DFT results

AgH₂OCl [#51], biaxial ε_∥ = +1%, (001) plane by DD-r²SCANH -> calculated lowest direct band-gap energy E_dir 4.332 eV, median of the optical transition energies 11.92 eV
AsTe₂ [#12], under uniaxial strain of -3% in the [100] direction by LC-ωPBE (remark: doubtful: the k-points may have missed a band edge, or a crossing of bands) -> calculated lowest direct band-gap energy E_dir 5.892 eV
C₆H₄ClNO [#4], (100)-plane biaxial strain: +2%, cell clamped out of plane by DD-r²SCANH -> calculated lowest direct band-gap energy E_dir 3.635 eV
PbRb₂Te₂ [#72] by HSE06 -> calculated lowest direct band-gap energy E_dir 1.998 eV, orientationally averaged effective hole mass (harmonic average) 1.485 mₑ
RbKCu4Cl4I2 [Pm], +4.5% biaxial strain in the (100) plane by HSE06 -> calculated lowest direct band-gap energy E_dir 3.419 eV, energy difference ΔE with respect to the unstrained lattice 2.903 meV/atom, average of the two in-plane principal stresses (tension taken as positive) 0.373 GPa
NbNaO₃ [#221], at 4 GPa by HSE06 -> calculated lowest direct band-gap energy E_dir 3.900 eV [lab value: NbNaO3 (Pbcm) at ambient pressure: smallest direct gap = 4.45 eV (295 K, spectroscopic ellipsometry)]
SiBi₄Te₇ [#164], at 4 GPa by r²SCANh (remark: doubtful) -> calculated lowest direct band-gap energy E_dir 0.650 eV
KInBiH [P3m1] by HSE06 -> calculated lowest direct band-gap energy E_dir 0.584 eV
KN₃ [#166] by evGW0@r²SCAN -> calculated lowest direct band-gap energy E_dir 7.753 eV
In2ZrCl6 [P-31m], at 6 GPa by r2SCAN -> calculated lowest direct band-gap energy E_dir 1.377 eV
Cu₄Y₄Se₃STe₄ [#6] by DD-PBE0 -> calculated lowest direct band-gap energy E_dir 1.997 eV
C₆H₁₆B₂Cl₄N₂ [#2], biaxial ε_∥ = +4.5%, (001) plane by PBE0 -> calculated lowest direct band-gap energy E_dir 8.156 eV
TaSrF₇ [#11] by r2SCAN -> calculated lowest direct band-gap energy E_dir 6.252 eV
GeS₂ [#14], using the SiS₂ cell parameters by GLLB-SC -> calculated lowest direct band-gap energy E_dir 3.795 eV
Zn₃HgCd₃S₇ [#160] by HSE06 -> calculated lowest direct band-gap energy E_dir 1.708 eV
Hg₂MgSTe₂ [#8], at 1 GPa by RS-DDH -> calculated lowest direct band-gap energy E_dir 0.827 eV
C₄H₉Cl₂F₃O₃PTeSb [#14] by MS-PBEl -> calculated lowest direct band-gap energy E_dir 2.680 eV
CSe2 [P42/mnm], at 1 GPa by B1WC -> calculated lowest direct band-gap energy E_dir 2.974 eV
Ga₂CuAsSe₂ [#119] by MS2 (remark: doubtful: the gap is so narrow that the bands may be crossed or inverted) -> calculated lowest direct band-gap energy E_dir 0.065 eV
BaHSeBr [#186] by AM05 -> calculated lowest direct band-gap energy E_dir 3.445 eV
HgCd₇SeTe₇ [#160] by HSE06 -> calculated lowest direct band-gap energy E_dir 0.935 eV
SrPtF6 [Fm-3m], +4.5% biaxial strain in the (001) plane by HSE06 -> calculated lowest direct band-gap energy E_dir 4.742 eV, energy difference ΔE with respect to the unstrained lattice 26.00 meV/atom, average of the two in-plane principal stresses (tension taken as positive) 4.147 GPa
AgCuAl₂O₄ [#187] by HSE12s -> calculated lowest direct band-gap energy E_dir 3.687 eV
GeH₃BCl₅NSi [#11], at 1 GPa by HSE06+D3 -> calculated lowest direct band-gap energy E_dir 6.454 eV